First-principles data

Calculations on RbCaCl3 [R3c] with PET-OMat-S+D3(BJ) (machine-learned potential) yield a volume of 30 A^3/atom.

With PBEsol, we obtain for Pb4Cd2TeSe5 [C2] a volume of 27 A^3/atom.

Calculations on Y3SbO6 [R-3] with PBEsol yield a volume of 15 A^3/atom.

Calculations on Ta8VMo3 [I4mm] with r2SCAN yield a volume of 17 A^3/atom.

Calculations on Cu2InAlTe4 [I-42m] with r2SCAN+SOC yield a volume of 29 A^3/atom.

With PBEsol, we obtain for Ti6Ag5Au3 [Amm2] a volume of 16 A^3/atom.

With PBEsol, we obtain for Hf2CoSn [P21/m] a volume of 19 A^3/atom.

With rev-vdW-DF2, we obtain for InGaSSe2 [R3m] a volume of 25 A^3/atom.

Calculations on CsRb3Na2As2 [P3m1] with PBEsol yield a volume of 36 A^3/atom.

Calculations on Na2AgTl3S6 [C2/m] with r2SCAN yield a volume of 22 A^3/atom.

With PET-MAD-S 1.6 (machine-learned potential), we obtain for ordered Ta0.5Nb0.5W2 [P-3m1] a volume of 17 A^3/atom.

With SevenNet-l3i5 (machine-learned potential), we obtain for Co2Cu2Al [I4/mmm] (remark: doubtful: it relaxed to a cell whose proportions differ from the given one's by over 8%) a volume of 12 A^3/atom.

Calculations on Ti3SiC [Pnma] with PBEsol yield a volume of 13 A^3/atom.

With PBEsol, we obtain for Hf5Pd3 [P4/mmm] a volume of 19 A^3/atom.

Calculations on ordered CSi0.5Ge2.5 [Pm] with GFN1-xTB (tight binding) yield a volume of 18 A^3/atom.

With HSE06, we obtain for CsKPdH2 [I4mm] a volume of 25 A^3/atom.

Calculations on As [P-3m1] with rVV10 yield a volume of 26 A^3/atom. When As (R-3m) is measured, the volume is 21.53 Å³/atom (diffraction).

Calculations on NaBiW2O8 [C2/m] with r2SCAN yield a volume of 13 A^3/atom.

With MACE-MPA-0 (machine-learned potential), we obtain for CaRh2B2 [Fddd] a volume of 15 A^3/atom. Measurements on CaRh2B2 (Fddd) find a volume of 14.29 Å³/atom (diffraction).

With PBEsol, we obtain for BaVF6 [R-3m] a volume of 14 A^3/atom.

With PBEsol, we obtain for Lu2Cu2Co2AsP3 [C2] a volume of 14 A^3/atom.

With r2SCAN, we obtain for CsNa2TaS4 [I-42m] a volume of 30 A^3/atom.

Calculations on AuCrTe2 [R-3m] with PBEsol yield a volume of 27 A^3/atom.

Calculations on Fe3AlSi2 [P6/mmm] with r2SCAN yield a volume of 13 A^3/atom.

Calculations on Ir5Co [P-62m] with MACE-MPA-0 (machine-learned potential) (remark: not the ground state) yield a volume of 14 A^3/atom.

With r2SCAN, we obtain for Cu4GaFe3S8 [C2] (remark: not the ground state) a volume of 18 A^3/atom.

Calculations on YLu3Cu4C4 [I-42m] with PBEsol yield a volume of 15 A^3/atom.

With MACE-MPA-0 (machine-learned potential), we obtain for ScIn2AlN4 [R3m] a volume of 11 A^3/atom.

Calculations on Ce2Pd2Pb [P4/mbm] with PBEsol yield a volume of 23 A^3/atom. Measurements on it find a volume of 24.20 Å³/atom (diffraction).

Calculations on FePd2Ni5 [I4/mmm] with PBEsol yield a volume of 12 A^3/atom.

Calculations on NbPd6Zn [P4/mmm] with HSE06 yield a volume of 15 A^3/atom.

With PBEsol, we obtain for Ba2CaF6 [Immm] a volume of 17 A^3/atom.